Calculations on Mg₄K₂Cs₂SbAs₃ (space group I4mm) (biaxially strained by -1.5% in the (001) plane) with DD-r2SCANH yield a calculated E_gap of 2.1 eV. Calculations on Pb₂TlKCl₆ (space group R3) (biaxially strained by +3% in the (101̄0) plane) with mBJ yield a calculated E_gap of 4.0 eV. Calculations on W2Nb (space group Cmcm) with HISS+SOC yield a calculated E_gap of 0.0 eV. Calculations on ZrHf₂S₆ (space group P3̄1m) with r2SCAN+D3(BJ) yield a calculated E_gap of 1.3 eV. With hybrid DFT (HSE06), we obtain for Ga₃Sc₂N₅ (space group Imm2) (constrained to the Sc₂Al₃N₅ lattice) a calculated E_gap of 3.6 eV. With TM, we obtain for CoIr7 (space group Fm-3m) a calculated E_gap of 0.0 eV. In experiments on unstrained Cu3AsS4 (Pmn21), the band gap is 1.24 eV. With DFT (r2SCAN), we obtain for Cu3AsS4 (space group Pmn21) (+0.5% biaxial strain in the (100) plane) (remark: doubtful: the gap is so narrow that the bands may be crossed or inverted) a calculated E_gap of 0.1 eV. Experimentally, InGaZnO4 (phase not stated) at ambient pressure has a band gap of 3.4 eV. Calculations on InGaZnO₄ (IGZO) (space group R3m) (under 2.5 GPa pressure) with hybrid DFT (HSE06) yield a calculated E_gap of 3.1 eV. Calculations on MAX-phase InZr₂N with optB86b-vdW yield a calculated E_gap of 0.0 eV. As measured, unstrained GaMn3 (tetragonal DO22, I4/mmm) has a band gap of 0 eV (a metal, no gap). With optB88-vdW, we obtain for D022-GaMn₃ (space group I4/mmm) (ε_[001] = +2%, uniaxial) a calculated E_gap of 0.0 eV. With DD-PBE0, we obtain for C4F12P2 (space group P-1) (at 0.5 GPa) a calculated E_gap of 7.4 eV. With HSE12s, we obtain for Zn₄KP₃ (space group R3̄m) a calculated E_gap of 1.2 eV. Calculations on ZnMg₅O₆ (space group P3̄m1) with rSCAN yield a calculated E_gap of 4.3 eV. Calculations on PtRbO₆I (space group P312) with N12-SX yield a calculated E_gap of 3.9 eV. Calculations on Nb4Ru (space group R-3m) with HISS yield a calculated E_gap of 0.0 eV. With DFT (r2SCAN), we obtain for MoYGe (space group P4/nmm) (constrained to the YTaGe lattice) a calculated E_gap of 0.0 eV.